Measurements on MgMoO4 (C2/m) find a band gap of 4.97 eV (single crystal, optical absorption edge). At the DD-RSH-CAM level, wolframite-type MgMoO4 in P2/c shows a calculated max. energy gap near EF of 4.927 eV and a calculated HOMO-LUMO gap of 4.927 eV.

According to OFR2, tetragonal Nb-W compound NbW4 in I4/m has a calculated bandgap of 0.0 eV.

At the GGA-PBEsol level, a neutral Li-on-Ba antisite (site 1 of 2) in LiBa3Nb2O9 in P-3m1 (45-atom cell, from the pure elements) shows a formation enthalpy of 5.0 eV.

At the GGA-PBEsol level, the (110) surface of RuCo4Ni3 in Pmm2 (6.1 Å film) shows an average nearest-neighbor distance ⟨dNN⟩ of 2.426 Å, a slab thickness between the outermost nuclei of 4.066 Å and a minimum nearest-neighbour distance of 2.403 Å.

According to DFT-LDA, the point defect Se_Te in hexagonal HgZnSTe in P63mc (sublattice concentration 1/8) (remark: doubtful: it includes the strain energy of another functional's geometry) has an energy of substitution of -0.5 eV.

At the r2SCAN+D3(BJ) level, monoclinic hafnium tantalum selenide (Hf4TaSe10) in C2/m shows a cell length a of 22.89 Å, a unit-cell edge length b of 3.690 Å and a c of 8.913 Å.

According to HSE, the point defect V_Ga[0] (5-fold site) in triclinic La-Zn-Ga compound LaZnGa3 in P-1 (30 atoms per supercell) has an electronic DOS in a window of about ±0.4 eV centered on the Fermi energy of 0.281 states/eV per atom.

At the r²SCAN level, Mg substituting for V in ZnVAlO4 in Imma (1 in 4) shows an electronic DOS in a window of about ±0.4 eV centered on the Fermi energy of 0.189 states/eV per atom, an electron spin polarization in an energy window around EF of 100 %, a net spin magnetic moment per cell of 5 Bohr magnetons and a highest spin magnetic moment among all atomic sites of 1.599 Bohr magnetons.

At the SevenNet-0 (machine-learned potential) level, the point defect C_i[0] in monoclinic La-Ag-Zn compound La3Ag5Zn6 in C2/m (28 atoms per supercell, pure elements as reference) shows a formation enthalpy of 2.0 eV.

According to r²SCAN, the (001) surface of WPd12 in Im-3 (11.0 Å film) has an electronic DOS in a window of about ±0.2 eV centered on the Fermi energy of 0.949 states/eV per atom.

At the HSE level, a neutral Pt vacancy (next to 1 As, 7 Cu and 4 Pt) in Pt6Cu5As in Immm (36-atom cell) shows an electronic DOS in a window of about ±0.4 eV centered on the Fermi energy of 0.307 states/eV per atom.

At the GGA-PBEsol level, rhombohedral BaMgSeSO8 in R3 shows a formation energy from the elements of -1.9 eV per atom.

At the BEEF-vdW level, a neutral Pt vacancy (next to 8 Ni and 4 Pt) in NiPt in C2/m (32-atom cell) shows an electronic DOS in a window of about ±0.4 eV centered on the Fermi energy of 1.430 states/eV per atom, an electron spin polarization in an energy window around EF of -47.85 %, a net spin magnetic moment per cell of 16.32 Bohr magnetons and a highest spin magnetic moment among all atomic sites of 0.821 Bohr magnetons.

According to r2SCAN+D3(BJ)-ATM, orthorhombic vanadium titanium oxide (V2TiO5) in Cmcm (remark: doubtful: it includes the strain energy of another functional's geometry) has a formation energy from the elements of -2.9 eV per atom.

According to r²SCAN, tetragonal Ca-Mg-La compound CaMg5La2(100) in I4/mmm (7.4 Å thin film) has a surface energy of 0.7 J m-2.

At the MACE-MPA-0 (machine-learned potential) level, tetragonal Ba-Mg-Zn compound Ba3Mg2Zn in P4/mmm shows a Hill shear modulus of 14.05 GPa, a Young's modulus E in the Hill approximation of 33.93 GPa, an elastic stiffness coefficient c11 of 33.14 GPa, an elastic stiffness coefficient c12 of 11.78 GPa, an elastic stiffness coefficient c13 of 13.69 GPa and an elastic stiffness coefficient c33 of 29.58 GPa.